First-principles data

[HSE06] ordered In0.4Ga0.6P0.2Sb0.8 (R3m), (11-20)-oriented surface, thickness t = 6.5 Å: calculated band-gap energy = 0.7 eV
[r²SCAN] PtNi3Si4 (platinum nickel silicide) (P21/m), (010)-oriented surface, thickness t = 8.5 Å: calculated band-gap energy = 0.0 eV
[PBEsol] SrCoGe2O6 (C2/c): calculated band-gap energy = 0.2 eV
[HSE06] KCuO2 (Cmcm), (100) surface, 4.5 Å film: calculated band-gap energy = 3.1 eV
[HSE06] intermetallic MgIrZn, (110)-cut slab, approximately 9 Å thick, with Cd on the outermost Mg sites: calculated band-gap energy = 0.0 eV
[sX-LDA] K2Mg2Si2O7 (P-31m), (10-10)-oriented surface, thickness t = 4.4 Å: calculated band-gap energy = 4.2 eV
[r²SCAN] NbCu2 (P6/mmm), (11-20) surface, 4.2 Å film: calculated band-gap energy = 0.0 eV
[HSE06] intermetallic LuPd4 (I4/m): calculated band-gap energy = 0.0 eV
[r²SCAN] ordered Cs0.5Rb0.5CaAs (P4mm): calculated band-gap energy = 1.8 eV
[LDA] intermetallic AgCu (Cmmm): calculated band-gap energy = 0.0 eV
[HISS] intermetallic Ca5Pd4Ag (P4/mmm), (101)-oriented surface, thickness t = 6.9 Å: calculated band-gap energy = 0.0 eV
[optPBE-vdW] Zr4TaN4 (zirconium tantalum nitride) (I4/m), (001)-oriented surface, thickness t = 9.2 Å: calculated band-gap energy = 0.0 eV
[LDA] ordered ZrSi0.5Ge0.5 (Pmc21): calculated band-gap energy = 0.0 eV
[HISS] Sr6SiSn2 (P-62m), (10-10)-oriented surface, thickness t = 14.9 Å: calculated band-gap energy = 0.0 eV
[HSE06] intermetallic VPt4Pd2 (C2/m), (100)-oriented surface, thickness t = 8.6 Å: calculated band-gap energy = 0.0 eV
[HSE06] PdNi4, (110) film, about 8 Å thick ({210} on the underlying cubic axes), with Co for the outermost Ni: calculated band-gap energy = 0.0 eV
[HSE06] TlCdBr3 (thallium cadmium bromide) (Pnma): calculated band-gap energy = 3.6 eV
[revTPSS] Bi3As5Se12 (Pm): calculated band-gap energy = 0.6 eV
[HSE06] BaCuSbSe3 (P21/m), (010) surface, 6.2 Å film: calculated band-gap energy = 1.3 eV
[r2SCAN+SOC] AgCu6 (R-3), (11-20) surface, 10.2 Å film: calculated band-gap energy = 0.0 eV
[HSE06] intermetallic MnFePdNi (P3m1), (11-20)-oriented surface, thickness t = 5.1 Å: calculated band-gap energy = 0.0 eV
[LDA] Mo2SeS3 (Pm), sheet, 1 layer: calculated band-gap energy = 1.7 eV; vs experiment: Mo2SeS3 (alloy, P63/mmc): optical gap 1.79 eV (1 layer, photoluminescence)
[HLE17] VNICl3 (P-1), nanosheet, 2 layers thick: calculated band-gap energy = 1.2 eV
[HSE06+D3(BJ)] 1T-HfS2 (P-3m1): calculated band-gap energy = 1.9 eV; vs experiment: band gap 1.96 eV (indirect)